{"formula": "CaF2", "sg": "Fm-3m", "case": "at 10 GPa", "xc": "RPBE", "hole eff. mass (directional harmonic avg.) [m_0]": 1.957}
{"formula": "zinc-blende ZnS", "sg": "F-43m", "case": "-3% biaxial strain in the (001) plane", "observed": "ZnS (sphalerite, F-43m): band gap 3.8 eV (p-type)", "xc": "HSE06", "computed direct gap Eg,dir [eV]": 3.507}
{"formula": "BaSiF6", "sg": "R-3m", "xc": "r2SCAN", "bulk modulus [GPa]": 65}
{"formula": "B1 NaI", "observed": "shear modulus 8.6 GPa (rock salt, single crystal, 295 K, Hill average of single-crystal constants, ultrasonic pulse), Young's modulus 22 GPa, C11 30.07 GPa (300 K), C12 9 GPa (single crystal), C44 7.42 GPa (NaCl type, single crystal, 298 K)", "xc": "PBE", "hole eff. mass (directional harmonic avg.) [m_0]": 0.815, "Voigt–Reuss–Hill shear modulus [GPa]": 8.31, "isotropic Young's modulus in the Voigt–Reuss–Hill (VRH) scheme [GPa]": 21.06, "second-order elastic constant C11 [GPa]": 29.47, "second-order elastic constant C12 [GPa]": 7.87, "second-order elastic constant C44 [GPa]": 6.97}
{"formula": "AlB2-type TiB₂", "sg": "P6/mmm, No. 191", "observed": "volume 8.55 Å³/atom (diffraction)", "xc": "PBEsol", "mean atomic volume [Å³ per atom]": 8.4}
{"formula": "Ti₄V₂CN", "sg": "P3̄m1, No. 164", "xc": "r2SCAN", "crystal density [g/cc]": 5.099, "average distance from each atom to its closest neighbor [Å]": 2.268, "cell parameter a [Å]": 2.932, "c lattice constant [Å]": 13.97, "⟨d⟩ from the V site to its 12 NNs [Å]": 2.882}
{"formula": "B2 TiRu", "case": "at 9 GPa", "xc": "PBE", "remark": "without LO-TO splitting", "top zone-centre optical mode [1/cm]": 239}
{"formula": "RhCuAl₄", "sg": "I422, No. 97", "xc": "RPBE", "remark": "doubtful", "DOS near EF (about ±0.2 eV) [states/eV per atom]": 0.368}